DFT results

Compound, Symmetry, Case, lab value, Method, Remark, Atomic volume [Å^3/atom]
cuprite (Cu₂O), -, -, volume 12.96 Å³/atom (diffraction), PET-OMat-S (machine-learned potential), -, 13.1
half-Heusler YPdBi, F4̄3m, -, -, DFT (PBE), -, 25.3
trigonal C1 Si2, P3̄m1, under uniaxial strain of -0.75% in the [112̄0] direction, -, GFN1-xTB (tight binding), doubtful: it relaxed to a cell whose proportions differ from the given one's by over 8%, 14.4
WMoO6, P4/nmm, +1% biaxial strain in the (001) plane, -, DFT (PBE), -, 14.6
trigonal N6 Nb2 Ta3 V1, P3, -, -, MACE-MPA-0 (machine-learned potential), -, 11.0
tetragonal Al1 Nb1 O8 Zr2, I4̄, under uniaxial strain of -1% in the [001] direction, -, DFT (PBEsol), -, 10.5
hexagonal Ga1 Nb1 Se2 Te2, P6̄m2, -, -, rev-vdW-DF2, -, 23.9
cubic Ga1 Mn3, Pm3̄n, under uniaxial strain of +0.5% in the [111] direction, -, PET-OMat-S (machine-learned potential), -, 11.6